Computed values

r2SCAN+rVV10 predicts that C7H8MnN4O3 (P-1) has a volume per atom of 9 A^3/atom. Experimentally, C7H8MnN4O3 (P-1) has a volume of 9.91 Å³/atom (293 K, diffraction).
DFT (r2SCAN) predicts that monoclinic Ag$_{3}$Ba$_{3}$Mg (C2/m) has a DOS at E$_{F}$ of 0.66 per eV per atom.
DFT (r2SCAN) gives tetragonal Al$_{2}$Pd$_{9}$Ta (P4/mmm) a real part of the dielectric function at 633 nm of 2.9 and an imaginary part of the relative permittivity at 633 nm of 37.
hybrid DFT (HSE06) gives monoclinic Ag$_{3}$Br$_{2}$F$_{6}$Ru (C2/m) a calculated electronic band gap of 0.9 eV.
DFT (r2SCAN) predicts that tetragonal AgPdScY (P4mm) has a real part of the dielectric function at 633 nm of -4.5 and an imaginary part of the relative permittivity at 633 nm of 8.4.
r2SCAN+rVV10 predicts that tetragonal Br$_{6}$Na$_{2}$Np (P4$_{2}$/mnm) has an effective density of states at the valence band edge at 300 K of 6.9e+20 per cm³, a ΔE to next VB (same spin) of 0.13 eV and an energy separation between the spin-up and spin-down valence-band maxima of 0.46 eV.
hybrid DFT (HSE06) predicts that orthorhombic Cu$_{2}$Se$_{3}$ (Fdd2) has a calculated electronic band gap of 0.0 eV.
r2SCAN shifted to the HSE06 gap + SOC predicts that monoclinic AgBi$_{3}$Se$_{5}$ (C2/m) has a principal index of refraction at λ = 589 nm with vibration direction 22° from c of 4.54, a refractive index for 589 nm light polarised parallel to the b-axis of 5.02 and a refractive index n at 17° from [100] (λ = 589 nm) of 5.22.
r2SCAN+U predicts that orthorhombic O$_{7}$Ra$_{2}$U$_{2}$ (Imma) has an energy above hull (E$_{hull}$) of 0.0 meV per atom and a theoretical density of 8.72 g/cc.
DFT (r2SCAN) predicts that tetragonal BaGeIr$_{2}$P (I4mm) has an elastic constant C$_{11}$ of 218 GPa, an elastic constant C$_{12}$ of 82.7 GPa, an elastic constant C$_{13}$ of 53.2 GPa, an elastic constant C$_{33}$ of 107 GPa, an elastic constant C$_{44}$ of 34.3 GPa and an elastic constant C$_{66}$ of 105 GPa.
hybrid DFT (HSE06) predicts that monoclinic K$_{2}$NpPaSe$_{4}$ (P2/m) has a calculated E$_{g}$ (one spin channel) of 3.22 eV.
r2SCAN+rVV10 predicts that C9H9Br3N2O3 (P-1) has an elastic constant C$_{11}$ of 41.7 GPa, an elastic constant C$_{12}$ of 13.6 GPa, an elastic constant C$_{13}$ of 7.4 GPa, an elastic constant C$_{22}$ of 23.8 GPa, an elastic constant C$_{23}$ of 8.4 GPa and an elastic constant C$_{33}$ of 14.2 GPa.